Simulation summary

crystal  space group  system  theory  remark  calculated VBM–CBM gap [eV]  experimental value
ordered Hf0.75Zr0.25O2  Amm2  -  HSE06@PBE  -  6.38  -
potassium metazirconate  Pnma  -  HSE06  -  5.25  -
C5HfNbTa3  I4mm  -1.5% biaxial strain in the (100) plane  PBEsol  -  0.00  -
rock-salt gallium monophosphide  -  -  HSE03  -  0.00  GaP (phase not stated): band gap = 2.26 eV (near room temperature)
titanium(IV) carbide  P63mc  -  revTPSS  -  0.00  -
ordered Na0.5Li0.5S  P63/mmc  +0.8% uniaxial strain along [1-100]  PBE0@PBE  -  2.71  -
beta-SnSe  Cmcm  -  LDA  -  0.18  SnSe (orthorhombic Pnma layered): band gap = 0.86 eV (300 K, earlier reports)
alpha-divanadium pentoxide  Pmmn  +3% biaxial strain in the (100) plane  LDA  doubtful: it relaxed to a cell whose proportions differ from the given one's by over 8%  1.58  unstrained V2O5 (Pmmn): optical gap = 2.31 eV (powder, diffuse reflectance)
CdMn2Se4Zn  Pm  +3% biaxial strain in the (100) plane  PBE  -  0.79  -
Ag2GePbSe4  I-4  +2% uniaxial strain along [110]  HSE06@PBE  -  1.09  -
MgPb2SSe2  P-3m1  -  PBE  -  0.61  -
cadmium manganite  I41/a  -  r2SCAN  not the ground state; doubtful  0.81  -
ordered Sn0.5Si0.5O2  I41/amd  -  PBEsol  -  2.24  -
Al3Li  P63/mmc  -  r2SCAN  -  0.00  -
Pb3HfNb2O9  Cmmm  -  LDA (VWN)  -  0.00  -
Al6As2InSb5  Imm2  -  PBEsol  -  0.69  -
ordered Ta0.5Nb0.5Ni3  Pmm2  -0.75% biaxial strain in the (100) plane  WC  -  0.00  -
Cu5IrTaTi3  Amm2  at 8 GPa  LAK  -  0.00  -
Fe3IrNi5Pt3  Pmmm  -  LDA  -  0.00  -
Ca3Cl2Cu2O4  I4/mmm  +1.2% uniaxial strain along [001]  r2SCAN  -  0.00  unstrained Ca3Cl2Cu2O4 (I4/mmm): band gap = 1.4 eV (single crystal, 77 K, scanning tunnelling spectroscopy)
MoSe2Te2W  P3m1  -  GW (G0W0@PBE)  doubtful  0.98  -
wurtzite aluminium arsenide  -  -1% biaxial strain in the (10-10) plane  GW (G0W0@PBE)  -  2.23  unstrained AlAs (zinc blende, F-43m): band gap = 2.1 eV (photoresponse of surface barrier contact)
HfMoS4  Cm  -  LDA  -  0.00  -
ordered PtGe0.5Si0.5  Pmc21  +2% biaxial strain in the (001) plane  LDA  -  0.00  -
AgCrHfS4  P2/m  +0.8% uniaxial strain along [100]  HSE03  -  1.00  -
calcite-type vanadium(III) borate  -  +1% biaxial strain in the (0001) plane  revPBE  -  0.00  -
MgV2O6  C2/m  at 10 GPa  WC  -  2.61  -
alpha-gallium sesquioxide  R-3c  -  GLLB-SC  -  4.91  band gap = 5.1 eV (α, corundum)
β-carborundum  -  -  PBE  -  1.37  band gap = 2.3 eV (β (cubic, 3C))
rutile tin(IV) oxide  P42/mnm  +1.2% biaxial strain in the (110) plane  PBE  -  0.78  unstrained SnO2 (P42/mnm): band gap = 3.5 eV (approximate)
RbNbO3  Amm2  on the lattice of KNbO3  HSE06  -  3.37  -
NdOCl  Cmme  -  HSE06  -  4.70  NdOCl (P4/nmm): band gap = 4.57 eV (nanostructure)